| compound | symmetry | system | method | remark | result | expt. |
|---|---|---|---|---|---|---|
| rhombohedral ordered Mg0.2Zn0.8S0.2Se0.8 | R3m | - | r²SCAN | doubtful: it includes the strain energy of another functional's geometry | ΔH_f -0.98 eV per atom | - |
| In3SbBi2 | P3m1 | neutral Bi vacancy (site 1 of 2), 24-atom cell | PW91 | - | D(E) averaged from about 0.4 eV below to about 0.4 eV above E_F 0.279 states/eV per atom | - |
| rhombohedral ordered Cd0.5Zn0.5S(11-20) surface | R3m | 9.8-Å-thick slab | GGA-PBEsol | - | surface energy 0.37 J m-2 | - |
| Ga4TeSeS2 | Cm | sheet, 1 layer | PBEsol+D3(BJ) | doubtful | EA 4.08 eV | - |
| trigonal PtSeTe | P3m1 | neutral Pt-on-Te antisite, 27-atom simulation cell, with respect to the elemental phases | AM05 | doubtful: it includes the strain energy of another functional's geometry | formation energy 1.47 eV | - |
| monoclinic PtPdCo2Si2Ge2 | Pm | - | MACE-MPA-0 (machine-learned potential) | - | average volume per atom 14.1 Å3/atom | - |
| tetragonal TiWRu2 intermetallic | P4/mmm | (110)-oriented surface, 10.4-Å-thick slab | GGA-PBE | - | surface energy 2.42 J m-2 | - |
| orthorhombic TiMoSi4 (titanium molybdenum silicide) | F222 | - | GGA-PBEsol | doubtful: it includes the strain energy of another functional's geometry | ΔH_f -0.62 eV per atom | - |
| B20 MnSi | P213 | - | r²SCAN | - | D(E) averaged from about 0.2 eV below to about 0.2 eV above E_F 0.423 states/eV per atom; spin polarisation in the vicinity of the Fermi level 5.80 %; maximum local spin moment 2.156 Bohr magnetons | ordered moment = 0.4 μB (B20, for Mn, approximate, low-temperature helical phase) |
| tetragonal ZrWTe8 (zirconium tungsten telluride) | P422 | (110)-oriented surface, 13.7-Å-thick slab | GGA-PBE | doubtful: it includes the strain energy of another functional's geometry | surface energy 0.16 J m-2 | - |
| NaNbO3 | R3c | (11-20) surface, 5.4 Å film | LDA | - | surface energy 0.99 J m-2 | - |
| α-LiGaO2(11-20) surface | - | 8.7-Å-thick slab | HSE06@PBE | - | computed smallest valence-to-conduction band gap at the same k-point 4.293 eV | bulk LiGaO2 (orthorhombic, Pna21): band gap = 5.6 eV |
| hexagonal ReRu3 intermetallic | P63/mmc | (0001)-oriented surface, 6.5-Å-thick slab | RPBE | - | D(E) averaged from about 0.2 eV below to about 0.2 eV above E_F 0.770 states/eV per atom | - |
| hcp Zn(10-11) surface | P63/mmc | 8.3-Å-thick slab | PBE+D4 | - | computed band gap E_g 0.00 eV | bulk Zn (P63/mmc): band gap = 0 eV (a metal, no gap) |
| monoclinic AlNbO4(100) surface | - | 11.7-Å-thick slab | GGA-PBE | - | mean NN distance 1.871 Å; z_max − z_min of the slab's atomic positions 10.24 Å; separation of the closest pair of atoms 1.786 Å | - |
| monoclinic ordered Ga0.8Al0.2As(010) surface | Cm | 4.0-Å-thick slab | LDA | - | EA 3.94 eV | - |
| AlTaO4 | Pbcn | (010) surface, 11.3 Å film | AM05 | - | EA 3.67 eV | - |
| trigonal PdAuSn2 intermetallic | P-3m1 | (11-20)-oriented surface, 8.5-Å-thick slab | GGA-PBE | - | mean NN distance 2.748 Å; z_max − z_min of the slab's atomic positions 6.390 Å; separation of the closest pair of atoms 2.688 Å | - |
| Pd4Ni2Ge3 | Amm2 | - | PET-OMat-S (machine-learned potential) | - | ΔH_f -0.45 eV per atom | - |
| clausthalite (PbSe) | - | - | LDA | - | Voigt–Reuss–Hill shear modulus 33.79 GPa; Young's modulus E in the Hill approximation 85.23 GPa; elastic constant C11 151.5 GPa; elastic constant C12 13.51 GPa; elastic constant C44 20.02 GPa; isotropic Poisson ratio (VRH) 0.261 | shear modulus = 25.3 GPa (rock salt, ultrasonic sound velocity), Young's modulus = 66.9 GPa (clausthalite), C11 = 123.7 GPa (300 K), C12 = 19.8 GPa (rock salt, 195.8 K), C44 = 15.91 GPa (298 K), Poisson's ratio = 0.27 (polycrystal) |
| β-Ag2Te(010) surface | P21/c | 6.6-Å-thick slab | r²SCAN | - | E_vac − E_VBM 4.99 eV | - |
| CdCl2-type CoCl2 | - | ultrathin sheet, 2 monolayers | vdW-DF-cx | - | net spin moment 1.00 μB/atom | - |
| monoclinic RbFeS2 (rubidium iron sulfide) | C2/c | (001)-oriented surface, 7.2-Å-thick slab | r²SCAN | - | net spin moment 0.75 μB/atom | - |
| ScGe2SbSe5 | - | Sn dopant on a Sb site in a sheet, 1 out of 4 | r²SCAN | doubtful: it includes the strain energy of another functional's geometry | ΔE_sub -0.25 eV | - |